Simulation summary

rVV10 gives a sheet of ZrS2I2 (space group P-1) (2 layers) an energy of cleavage of 0.29 J/m².
DFT (PBEsol) predicts that In substituting for Ca in CaRuO3 (space group P6322) (1 in 6) has a substitutional energy of 3.86 eV.
DFT (PBEsol) predicts that RuCoGaSi (space group F4̄3m) has a density of states within about 0.4 eV of the Fermi energy of 0.456 states/eV per atom.
DFT (PBEsol) predicts that the (112̄0) facet of ordered Mg₀.₅Zn₀.₅S (space group P3m1) (7.8 Å thick film) has a calculated direct gap Eg,dir of 2.963 eV.
DFT (PBEsol) predicts that a neutral Cl vacancy in Cs4Cl3Br (space group Pm-3m) (32-atom cell) has a total magnetization of the cell of 1 μB and a maximum spin magnetic moment on a single atom of 0.021 μB.
DFT (PBEsol) predicts that a thin film exposing the (001) face of Y₂PtSi (slab thickness of about 7 Å, indexed in the ordered cell, Y atoms nearest the surface replaced with Lu) has a density of states within about 0.2 eV of the Fermi energy of 0.448 states/eV per atom.
LAK predicts that TaNbO₅ (space group Pmc2₁) (remark: doubtful: it includes the strain energy of another functional's geometry) has a formation enthalpy of -2.92 eV per atom.
r2SCAN meta-GGA gives the (101̄0) facet of MgSc₂B₆ (space group P6/mmm) (9.3 Å thick film) a surface energy γ of 2.95 J/m².
DFT (PBEsol) gives orthorhombic perovskite CaZrO₃ an atomic volume of 12.7 Å³ per atom. Experiment gives it a volume of 12.87 Å³/atom (diffraction).
MS2 gives BaSb₂Al₂O₇ (space group R32) (remark: doubtful: it includes the strain energy of another functional's geometry) a formation enthalpy of -2.52 eV per atom.
r2SCAN+SOC gives the (101̄1) facet of RuPt (space group R3̄m) (4.7 Å thick film) a density of states within about 0.2 eV of the Fermi energy of 1.196 states/eV per atom.
DFT-LDA predicts that neutral Al on the As site (Al_As) (site 1 of 8) in ordered Ga₀.₂₅Al₀.₇₅As (space group Cm) (32 atoms per supercell) has a maximum spin magnetic moment on a single atom of 0.000 μB.
HSE06 hybrid DFT predicts that the (110) surface of Y5AuCu4 (space group P4/mmm) (9.8 Å film) has a WF of 3.20 eV.
r2SCAN meta-GGA predicts that a sheet of Hf2Zr2VSe10 (space group C2/m) (2 layers) has a WF of 5.91 eV.
MACE-MPA-0 (machine-learned potential) predicts that AlGa₃Se₃S₂ (space group Cm) has a formation enthalpy of -0.55 eV per atom.
r2SCAN meta-GGA gives the (110) surface of MgZrZn2 (space group P4/mmm) (8.7 Å film) a surface energy γ of 1.28 J/m².
DFT-LDA gives a neutral H interstitial (Hᵢ) in MgZr₂Ti (space group P4/mmm) (36-atom simulation cell, with respect to the elemental phases) (remark: doubtful: it includes the strain energy of another functional's geometry) an E_f of -1.10 eV.
r2SCAN+rVV10 gives Ni9ZnSb2 (space group P4/mmm) a density of states within about 0.4 eV of the Fermi energy of 0.584 states/eV per atom, a spin polarization around the Fermi energy of -19.14 % and a maximum spin magnetic moment on a single atom of 0.532 μB.
r2SCAN meta-GGA gives the (100) facet of SrMn₂C₂ (space group I4/mmm) (3.5 Å thick film) an average nearest-neighbour interatomic distance of 2.072 angstrom, a vertical distance between the film's topmost and bottommost nuclei of 1.949 angstrom and a smallest interatomic separation of 1.847 angstrom.
optPBE-vdW gives a Si dopant on a Bi site (Si_Bi) in Sr₄BiP₂ (space group I4̄2d) (1 of 4 replaced) a density of states within about 0.4 eV of the Fermi energy of 0.779 states/eV per atom.
r2SCAN meta-GGA predicts that La₂Ni₃AuAs₄ (space group P4̄m2) has a density of states within about 0.4 eV of the Fermi energy of 0.442 states/eV per atom.
r2SCAN+SOC predicts that the (100) facet of LaRh₂Si₂N (space group I4/mmm) (4.0 Å thick film) (remark: doubtful: it includes the strain energy of another functional's geometry) has a surface energy γ of 1.71 J/m².
r2SCAN meta-GGA gives a W dopant on a Mo site (W_Mo) in MoPt₂Si₃ (space group Pmc2₁) (1 of 4 replaced) an a-axis lattice constant of 3.487 angstrom, a lattice parameter b of 9.204 angstrom, a c lattice constant of 5.504 angstrom, an average distance from the dopant site to its 10 nearest neighbors of 2.671 angstrom and a volume change per atom of 0.044 %.
r2SCAN meta-GGA predicts that the (110) facet of CsCl-type UAs (9.8 Å thick film) has a WF of 3.70 eV.